DFT results

* cubic Cs2TeI6 [Fm-3m]: PBEsol volume 43.4 Å³ per atom
* orthorhombic Pb3HfTi2O9 [Pmm2]: PBEsol formation energy -2.49 eV per atom
* monoclinic YGaAl4N6 [Cm], -0.5% equibiaxial strain in (001): PET-OMat-S (machine-learned potential) volume 11.9 Å³ per atom
* hexagonal CoSe [P6_3/mmc], pressure: 6 GPa: PBEsol volume 13.5 Å³ per atom [observed: CoSe (P63/mmc) at ambient pressure: volume 15.12 Å³/atom (diffraction)]
* zinc-blende MgO: PBE (remark: doubtful: it includes the strain energy of another functional's geometry) energy relative to the rocksalt structure 101.9 meV/atom
* PbRuO3Se [Amm2]: PBE (remark: doubtful: it includes the strain energy of another functional's geometry) formation energy -0.56 eV per atom
* rhombohedral RuCoSi4 [R-3m]: PET-OMat-S (machine-learned potential) volume 14.0 Å³ per atom
* tetragonal Pb2LaBiO6 [P4/mmm]: SevenNet-0 (machine-learned potential) volume 17.7 Å³ per atom
* trigonal InBiS2 [P3m1]: LDA calculated smallest direct gap 1.618 eV
* SnO, isolated sheet: PBE electron affinity 2.05 eV
* merenskyite (PdTe2): WC density of states within about 0.2 eV of the Fermi level 0.477 states/eV per atom, mean Fermi velocity 6.895 10⁵ m/s
* AuN2 [Fmmm]: r2SCAN+rVV10 density of states within about 0.2 eV of the Fermi level 0.608 states/eV per atom, mean Fermi velocity 3.980 10⁵ m/s
* orthorhombic Y2Se3 [Pnma], +2% (001) biaxial strain, out-of-plane dimension fixed: rev-vdW-DF2 mean electron effective mass 0.45 electron masses
* orthorhombic Fe4Co3Ni [Cmmm], uniaxially strained by +1.5% along [010]: r2SCAN density of states within about 0.2 eV of the Fermi level 0.772 states/eV per atom, spin polarisation near the Fermi level -65.50 %, largest spin moment on one atom 3.063 μB
* rhombohedral Hg2BiBr [R3m]: PET-MAD-S 1.6 (machine-learned potential) (remark: without LO-TO splitting) highest zone-center phonon frequency 127 cm⁻¹
* Sc3NiSi3 [C2/m], -4.5% biaxial strain in the (001) plane, other dimensions held: MACE-MPA-0 (machine-learned potential) energy relative to the unstrained cell 58.25 meV/atom, mean in-plane stress, positive in tension -13.96 GPa
* tetragonal Pb2HfNbO6 [P4mm]: PBE density 9.135 g/cm³, mean distance to the nearest neighbour 2.148 Å, lattice constant a 5.864 Å, lattice constant c 4.133 Å, mean distance from the Nb site to its first shell of neighbours 1.974 Å
* monoclinic ordered Si0.5Ge0.5 [C2/m], -0.75% equibiaxial strain in (100): Tersoff (force field) volume 21.0 Å³ per atom
* orthorhombic RuCoAl [Cmcm], +3% equibiaxial strain in (001): LDA density of states within about 0.2 eV of the Fermi level 1.032 states/eV per atom, spin polarisation near the Fermi level -22.03 %, largest spin moment on one atom 1.520 μB
* orthorhombic Cs3Cl2Br [Immm], -3.6% strain along [100], no Poisson relaxation: vdW-DF-cx calculated band gap 4.82 eV
* rhombohedral Bi2S3 [R-3]: LDA density 6.152 g/cm³, mean distance to the nearest neighbour 2.774 Å, lattice constant a 6.943 Å, lattice constant c 19.95 Å, mean distance from the Bi site to its 6 nearest neighbours 2.790 Å [observed: Bi2S3 (orthorhombic, Pnma): density 6.81 g/cm³]
* tetragonal Ti7C3N4 [I4mm], pressure: 1.5 GPa: LAK volume 10.0 Å³ per atom
* rhombohedral ordered NiGe0.25Si0.75 [R3], -0.5% equibiaxial strain in (0001): PBE strain normal to the (0001) plane 0.558 %
* monoclinic Mg5ZnO6 [C2/m]: HSE06@PBE calculated smallest direct gap 5.477 eV